formula & symmetry & system & theory & remark & intrinsic resistivity at 300 K [μΩ cm] & measured \\
\hline
AgAl$_{7}$ & No. 12 & - & r2SCAN meta-GGA & - & 6.2 & - \\
Ta$_{2}$ZrV$_{2}$N$_{5}$ & No. 156 & - & r2SCAN meta-GGA & - & 32.7 & - \\
Pt$_{2}$NiGe & No. 69 & - & r2SCAN meta-GGA & doubtful & 49.0 & - \\
Ti4C3 & C2/m & on the lattice of V4C3 & r2SCAN meta-GGA & - & 14.9 & - \\
TiMo$_{2}$Nb$_{3}$C$_{3}$ & No. 146 & - & r2SCAN meta-GGA & - & 34.8 & - \\
TiAu$_{2}$Zn & No. 139 & on the lattice of TiPd2Zn & r2SCAN meta-GGA & - & 26.2 & - \\
TiP-type ZrAs & P63/mmc & - & r2SCAN meta-GGA & - & 36.9 & resistivity = 393 μΩ cm (powder, 300 K, four-lead) \\
Ti$_{6}$HfSiC$_{4}$ & No. 187 & - & r2SCAN meta-GGA & - & 34.6 & - \\
Ru$_{6}$GeSi$_{2}$ & No. 174 & - & GGA-PBEsol & - & 111.2 & - \\
Ag2In & Cmcm & - & GGA-PBEsol & - & 5.8 & - \\
MgZnSn & P63mc & - & GGA-PBEsol & - & 24.4 & - \\
FeB-type TiSi & Pnma & -1% biaxial strain in the (001) plane & r2SCAN meta-GGA & - & 19.8 & unstrained TiSi (Pnma): resistivity = 63 μΩ cm (298 K) \\
LiAgCu & No. 44 & - & GGA-PBEsol & - & 4.6 & - \\
Ti$_{4}$AlC$_{2}$As & No. 187 & - & GGA-PBEsol & - & 35.6 & - \\
Ta2V2CN3 & Pm & - & GGA-PBEsol & - & 28.1 & - \\
PdCu$_{4}$In & No. 216 & - & r2SCAN meta-GGA & - & 14.9 & - \\
YTi$_{2}$Ga$_{4}$ & No. 139 & - & GGA-PBEsol & - & 41.0 & - \\
ScNb$_{2}$B$_{6}$ & No. 191 & - & r2SCAN meta-GGA & - & 7.9 & - \\
Mg$_{2}$La$_{3}$Ga & No. 65 & - & GGA-PBEsol & - & 125.7 & - \\
YCo$_{2}$BSi & No. 107 & on the lattice of ScCo2BSi & GGA-PBEsol & - & 8.4 & - \\
TiMo$_{2}$Ir & No. 216 & - & GGA-PBEsol & - & 48.5 & - \\
CaScNi$_{2}$As$_{2}$ & No. 164 & on the lattice of CaYNi2As2 & GGA-PBEsol & - & 31.5 & - \\
TiRu$_{3}$Al$_{2}$ & No. 65 & - & GGA-PBEsol & - & 13.7 & - \\
W$_{2}$Rh$_{3}$Zn & No. 123 & - & r2SCAN meta-GGA & - & 10.8 & - \\